* BaUSi2O8 (Cmcm, #63): DSH calculated widest DOS gap near the Fermi level EF 7.254 eV, calculated energy gap between occupied and unoccupied states 7.254 eV
* FrNbOBr4 (C2, #5): HSE06 (remark: doubtful: it relaxed to a cell whose proportions differ from the given one's by over 8%) calculated widest DOS gap near the Fermi level EF 2.975 eV, calculated energy gap between occupied and unoccupied states 2.975 eV
* cubic antiperovskite Ca3GeO, Cl dopant on an O site (Cl_O), 1/8 substitution: HSE06 calculated widest DOS gap near the Fermi level EF 0.267 eV, net μ_spin per cell 1.001 μB, maximum local spin moment 0.014 μB [lab value: undoped Ca3GeO (Imma): band gap 0.8 eV (powder, diffuse reflectance)]
* YScN2 (Pmmm, #47): HSEsol calculated widest DOS gap near the Fermi level EF 0.908 eV, calculated energy gap between occupied and unoccupied states 0.908 eV
* Tl2PdBr4 (P4/mmm, #123), neutral Br antisite on the Tl site (Br_Tl), periodic cell with 28 atoms: HSE06 (remark: doubtful: the moment doesn't fit the electron count, so bands are partly filled on this k-mesh) calculated widest DOS gap near the Fermi level EF 1.042 eV, calculated energy gap between occupied and unoccupied states 0.000 eV, net μ_spin per cell 1.757 μB, maximum local spin moment 0.957 μB
* Ga6Al2P3As5 (Pm), neutral As vacancy (site 2 of 5), 32-atom cell: HSE06 calculated widest DOS gap near the Fermi level EF 0.700 eV, calculated energy gap between occupied and unoccupied states 0.000 eV
* Ba3ZrTi2O9 (Amm2): LDA calculated widest DOS gap near the Fermi level EF 2.576 eV, calculated energy gap between occupied and unoccupied states 2.576 eV
* ZrSn3S5Se3 (P3m1, #156): optB86b-vdW calculated widest DOS gap near the Fermi level EF 0.725 eV, calculated energy gap between occupied and unoccupied states 0.725 eV